SiSSe, sheet, two layers, turned 180°, Se over Si by r²SCAN+D3(BJ) (remark: doubtful) → ionization energy 6.27 eV
Pt [I4/mmm] by SCAN → density of states within about 0.4 eV of the Fermi level 0.956 states/eV per atom
TiMo₂RuCN [Imm2], 1 + 1 superlattice by revPBE (remark: doubtful: it includes the strain energy of another functional's geometry) → formation energy -0.25 eV per atom
Ru₂ZnSn [P4/mmm] by optB88-vdW → formation energy 0.21 eV per atom
Nb₆IrAu [Pm3̄], 1 + 1 superlattice by PET-MAD-S 1.6 (machine-learned potential) → shear modulus (Hill average) 37.76 GPa, Young's modulus (Hill average) 105.3 GPa, highest zone-centre vibration of the computed cell 277.7 cm⁻¹
NaTaO₃ [Amm2] by SevenNet-0+D3(BJ) (machine-learned potential) (remark: doubtful) → volume 12.5 Å³ per atom; vs lab value: NaTaO3 (Pnma): volume 11.74 Å³/atom (diffraction)
HCaOCl [P63mc] by DFT-r2SCAN → formation energy -2.35 eV per atom
Pt₂NiPdGe₄ [Pm], 1 + 1 superlattice by DFT-r2SCAN → density of states within about 0.4 eV of the Fermi level 0.287 states/eV per atom
CuAgPdSn [Pm], 1 + 1 superlattice by DFT-r2SCAN (remark: doubtful: it includes the strain energy of another functional's geometry) → formation energy -0.15 eV per atom
HfZrCN [P3m1], 1 + 1 superlattice by MACE-MPA-0 (machine-learned potential) → shear modulus (Hill average) 134.1 GPa, Young's modulus (Hill average) 339.4 GPa, highest zone-centre vibration of the computed cell 627.9 cm⁻¹, Poisson's ratio (Hill average) 0.265, longitudinal speed of sound in a polycrystal 6.524 km/s, transverse speed of sound in a polycrystal 3.687 km/s
FeBr2, sheet, two layers, turned 180°, Br over Br by DFT-PBEsol → magnetic moment 1.33 μB per atom
CsLaHfZrO₆ [Cm], 1 + 1 superlattice by WC → calculated band gap 3.10 eV
LaAg₂ [P6/mmm] by PET-OMat-S (machine-learned potential) → shear modulus (Hill average) 13.76 GPa, Young's modulus (Hill average) 37.80 GPa, elastic constant C11 91.86 GPa, elastic constant C12 62.25 GPa, elastic constant C13 43.17 GPa, elastic constant C33 41.56 GPa
layered hexagonal AlN by DFT-PBEsol → electron effective mass 0.31 electron masses
Fe₂CoNiB₄ [Pmm2], 1 + 1 superlattice by DFT-PBEsol → largest spin moment on one atom 0.720 μB
MnBi₂Te₄, ultrathin sheet, two layers, turned 180°, Te over Te by PBE+D3(BJ) → largest spin moment on one atom 4.059 μB, binding energy of the two layers 0.237 J/m²
HfSnCl8 [P-1], 2 + 2 superlattice by HSE06@PBE → calculated band gap 3.92 eV
WS2, sheet, two layers, turned 180°, S over S by PBE+D3(BJ) → binding energy of the two layers 0.367 J/m²
wurtzite AlP [P6₃mc] by GW (G0W0 from PBE) → calculated band gap 2.78 eV; vs lab value: AlP (phase not stated): band gap 2.45 eV (approximate)
Li2Cu2TiS4 [Cm], 2 + 2 superlattice by r²SCANh → calculated band gap 2.44 eV
InGaSeTe, ultrathin sheet, two layers, turned 180°, Se over Te by LAK (remark: doubtful) → ionization energy 4.76 eV
KLiNb₂O₆ [R3] by DFT-PBE → electron effective mass 0.97 electron masses
MoVS2TeSe [P3m1], 1 + 1 superlattice by DFT (LDA) → magnetic moment 0.00 μB per atom
SnSiCS, sheet, two layers, parallel, Sn over Sn by DFT-PBEsol (remark: doubtful) → ionization energy 3.78 eV
WTe2, sheet by rev-vdW-DF2 → ionization energy 4.95 eV
Mn₆AgZnCN [P4mm], 1 + 1 superlattice by DFT-PBEsol → density of states within about 0.4 eV of the Fermi level 0.873 states/eV per atom, spin polarisation near the Fermi level -9.99 %, largest spin moment on one atom 3.073 μB
AlGaCO [R3m], 1 + 1 superlattice by MACE-MPA-0 (machine-learned potential) → volume 12.3 Å³ per atom
HfMoCN [P3̄m1], 4 + 4 superlattice by DFT-PBE → density of states within about 0.4 eV of the Fermi level 0.550 states/eV per atom
CoFe [P-6m2] by DFT-PBEsol → formation energy 0.09 eV per atom
MoWN₂ [P3m1], 2 + 2 superlattice by DFT-PBEsol → formation energy -0.53 eV per atom
CoRhNi₂Cu₂ [Pmm2], 1 + 1 superlattice by DFT-PBE → density of states within about 0.4 eV of the Fermi level 1.225 states/eV per atom, spin polarisation near the Fermi level -52.69 %, largest spin moment on one atom 1.747 μB
SiGeC₆ [P4̄m2], 2 + 2 superlattice by DFT-r2SCAN → formation energy 0.63 eV per atom